First-principles data

## ordered Zr0.25Ti0.75O2 [P2], -0.8% [001] uniaxial strain
GFN1-xTB (tight binding) results
volume: 9.7 Å^3/atom

## BAl2N3 [P3m1]
DFT (PBEsol) results
volume: 9.0 Å^3/atom

## LaScO3 [P3m1]
DFT (PBEsol) results
volume: 13.6 Å^3/atom
experiment: LaScO3 (Pnma): volume = 13.31 Å³/atom (diffraction)

## Ga5CuTe8 [P-42m]
PET-OMat-S+D3(BJ) (machine-learned potential) results
volume: 29.4 Å^3/atom

## ordered Hf0.25Ti0.75N [C2/m], +1.5% (001) biaxial strain
PET-OMat-S (machine-learned potential) results
volume: 10.4 Å^3/atom

## Li2MgSb2O7 [I4/mmm]
PET-OMAD-S+D3(BJ) (machine-learned potential) results
volume: 11.3 Å^3/atom

## Re4Y2SiGeC2 [Amm2], -0.8% (001) biaxial strain
CHGNet 0.3.0 (machine-learned potential) results
volume: 16.0 Å^3/atom

## cubic perovskite PbCsCl3
DFT (PBEsol) results
volume: 35.2 Å^3/atom
experiment: volume = 35.22 Å³/atom (diffraction)

## Si7C [P-43m]
DFT (PBEsol) results
volume: 17.2 Å^3/atom

## zinc-blende Si0.5Ge0.5
DFT (r2SCAN) results
volume: 21.3 Å^3/atom

## Zr2BaCaO6 [P4mm]
DFT (PBE) results
volume: 14.8 Å^3/atom

## AlGaAg2S4 [Aem2]
PET-MAD-S 1.6 (machine-learned potential) results
volume: 21.6 Å^3/atom

## VCuBr2F [P2/m], at 2.5 GPa
DFT (PBEsol) results
volume: 18.7 Å^3/atom

## LuF3 [P-3m1], -3.6% [0001] uniaxial strain
DFT (r2SCAN) results
volume: 13.5 Å^3/atom

## K4As3 [Cmcm]
PET-OMat-S (machine-learned potential) results
volume: 34.2 Å^3/atom

## CrSBr [Pmmn], at 6 GPa
vdW-DF-cx results
volume: 18.7 Å^3/atom